First-principles data

Lu3Ca on amorphous HfSiO4 / r2SCAN (remark: a learned potential made the glass; this method failed a lab check: effective work function on HfO₂) / gate electrode EWF: 3.62 eV
YB4(001)/cubic TaN(100) / r2SCAN+rVV10 / work of separation W_sep: 2.78 J m⁻² / minimum interfacial distance: 1.48 Å / work function difference (film minus the substrate): 1.35 eV
R3c BiFeO3(11-20) on P-43m Cu3VS4(110) / r2SCAN+rVV10 / work of separation W_sep: 0.977 J m⁻² / minimum interfacial distance: 1.89 Å / interface dipole Δ: 0.439 eV
Im-3m Fe(110) on Pnma InSbS3(001) / r2SCAN+rVV10 / minimum interfacial distance: 2.17 Å / interface dipole Δ: 0.286 eV
Ba3V2O8(01-12)/CuInS2(110) / r2SCAN+rVV10 / work of separation W_sep: 0.854 J m⁻² / minimum interfacial distance: 2.12 Å / interface dipole Δ: -1.89 eV
Im-3m Li(110) on I4/mcm Hf2Si(211) / r2SCAN+rVV10 / work of separation W_sep: 1.88 J m⁻² / minimum interfacial distance: 2.54 Å / work function difference (film minus the substrate): -1.00 eV
rhombohedral CN4Ti5 (R-3m, No. 166) / r2SCAN / shear modulus G: 205 GPa / modulus of elasticity in tension: 497 GPa; vs measured: CN4Ti5 (alloy, Fm-3m): Young's modulus = 451 GPa (298 K, sound velocity)
Zn(0001) in contact with Sr-terminated SrHfO3(101) (orthorhombic perovskite structure) / r2SCAN+rVV10 (remark: this method failed a lab check: a work of adhesion's change between two substrates) / work of separation W_sep: 0.940 J m⁻² / W_adh (upper limit 2 × metal surface energy): 0.939 J m⁻² / Young's contact angle: 51.2 °
GaP/AlGaP (50% Al) (substrate: GaP(110)) / HSE06 + spin-orbit coupling / conduction-band edge of the second layer above that of the first layer: -0.309 eV / valence-band edge of the first layer above that of the second layer: 0.291 eV / calculated Eg(first layer): 2.22 eV / calculated Eg(second layer): 2.20 eV
Ga3Ba gate on amorphous HfO2 / r2SCAN with HSE06 band edges (remark: a learned potential made the glass; doubtful) / ΦBp: 4.59 eV
trigonal MnNi3Te4 (P-3m1, No. 164) / r2SCAN / volume: 20.2 Å^3/atom
GeSb2Te4(0001)/Sb2Te3(0001) / r2SCAN+rVV10 / work of separation W_sep: 0.340 J m⁻² / minimum interfacial distance: 3.87 Å / interface dipole Δ: -0.00203 eV
Sc2O3(100)/HfO2(001) (Pbca) / r2SCAN+rVV10 / work of separation W_sep: 1.90 J m⁻² / minimum interfacial distance: 2.01 Å / interface dipole Δ: -0.681 eV
ZnCdSe (6.25% Zn)/Zn0.375Cd0.5Mg0.125Se (substrate: Zn0.125Cd0.875Se(001)) / HSE06 + spin-orbit coupling / conduction-band edge of the second layer above that of the first layer: 0.310 eV / valence-band edge of the first layer above that of the second layer: 0.0404 eV / calculated Eg(first layer): 1.41 eV / calculated Eg(second layer): 1.76 eV
ZnTe(111)B/rhombohedral Ga2O3(0001) / r2SCAN+rVV10 / work of separation W_sep: 1.09 J m⁻² / minimum interfacial distance: 1.98 Å / interface dipole Δ: 0.0432 eV
F-43m TiNiSn(110) on F-43m CdS(110) / r2SCAN+rVV10 with HSE06 band edges / valence-band edge of the film above that of the substrate: 1.54 eV / conduction-band edge of the film above that of the substrate: 0.0245 eV